Calculated properties

* MoPd$_4$ (space group R$\bar{3}$m, No. 166), same cell size and shape as Ta$_4$Mo: SCAN+rVV10 calculated band gap 0.00 eV
* PtCs$_2$H$_2$ (space group I4/mmm, No. 139): r2SCANh calculated band gap 2.36 eV
* B4N2PAs (space group P3m1), +0.75% shear strain between [11-20] and [0001]: HSE06 (remark: doubtful) calculated band gap 0.38 eV
* Cd4MgSTe4 (space group R3m): N12 calculated band gap 0.52 eV
* FeAsS (space group P21/c), at 4.5 GPa: r²SCAN calculated band gap 0.85 eV [measured: FeAsS (P21/c) at ambient pressure: band gap 0.78 eV]
* Zn$_2$MgBeS$_4$ (space group P$\bar{4}$2m, No. 111): HSE06 calculated band gap 4.13 eV
* Ga$_2$Cu$_2$TeSe$_3$ (space group C2, No. 5): HSE06 calculated band gap 1.30 eV
* NaAlSe2S (space group Cm), on the lattice of NaTlSe2S: HSEsol calculated band gap 1.10 eV
* ZrBi$_2$O$_5$ (space group Cmc2$_1$, No. 36): HSE06 calculated band gap 3.75 eV
* Rb4SSe (space group R-3m): LDA calculated band gap 1.61 eV
* ZnHg$_2$MgTe$_4$ (space group P3m1, No. 156): PBEsol (remark: doubtful: the gap is so narrow that the bands may be crossed or inverted) calculated band gap 0.09 eV
* MnP-type PdSi (space group Pnma, No. 62), -2.4% equibiaxial strain in (100): optB88-vdW calculated band gap 0.00 eV [measured: unstrained PdSi (B31, Pnma): band gap 0 eV (a metal, no gap)]
* BiTlF6 (space group R-3): PBEsol calculated band gap 2.24 eV
* Ni4N (space group Pm-3m), -1.6% biaxial strain in the (001) plane: PBEsol calculated band gap 0.00 eV
* Na$_3$TeF (space group Pm$\bar{3}$m, No. 221), -2.4% equibiaxial strain in (001): mBEEF calculated band gap 3.40 eV
* PdLiKCl$_6$ (space group P312, No. 149), -1.6% equibiaxial strain in (11$\bar{2}$0): HSE06 calculated band gap 2.68 eV
* Ag2Sc2S3Se (space group C2), +2% biaxial strain in the (001) plane: mBEEF calculated band gap 2.10 eV
* Cu$_2$NiCo$_2$La (space group Cccm, No. 66): HSE06 calculated band gap 0.00 eV
* ordered Cd$_{0.25}$Zn$_{0.75}$S (space group P$\bar{4}$m2, No. 115): WC calculated band gap 1.52 eV [measured: Cd0.25Zn0.75S (alloy, P63mc): band gap 3.2 eV (film, optical absorption)]
* Al$_6$Fe$_3$Ti$_2$Hf (space group Imm2, No. 44): PBEsol0 calculated band gap 1.72 eV
* Pb$_4$AgNi (space group P4/mmm, No. 123): HSE06 calculated band gap 0.00 eV
* TiSiO$_4$ (space group P6$_3$mc, No. 186): GW (G0W0@HSE06) calculated band gap 7.68 eV
* Na$_5$KO$_2$S (space group Cm, No. 8): PBEsol calculated band gap 1.07 eV
* SbInF6 (space group R-3): GW (G0W0@r2SCAN) calculated band gap 5.60 eV